{"formula": "PtSbTe", "sg": "P213", "xc": "r²SCAN", "ΔEf [eV atom⁻¹]": -0.43}
{"formula": "ZrRhGe", "sg": "Pnma", "xc": "r²SCAN", "ΔEf [eV atom⁻¹]": -1.00}
{"formula": "NiAlW2O8", "sg": "P1", "xc": "r²SCAN+U", "ΔEf [eV atom⁻¹]": -2.26}
{"formula": "C40 tantalum disilicide", "xc": "r²SCAN", "ΔEf [eV atom⁻¹]": -0.45, "measured": "formation enthalpy -27.9 kcal/mol (298 K)"}
{"formula": "MnNi6Al", "sg": "Fm-3m", "xc": "r²SCAN", "ΔEf [eV atom⁻¹]": -0.30}
{"formula": "LaZn11", "sg": "I41/amd", "xc": "r²SCAN", "ΔEf [eV atom⁻¹]": -0.27, "measured": "formation enthalpy -256.8 kJ/mol (powder, 298 K, solution calorimetry in liquid tin)"}
{"formula": "BaSrHfSnO6", "sg": "F-43m", "xc": "r²SCAN+rVV10", "ΔEf [eV atom⁻¹]": -3.15}
{"formula": "AuMo6Se8", "sg": "R-3", "xc": "r²SCAN", "ΔEf [eV atom⁻¹]": -0.53}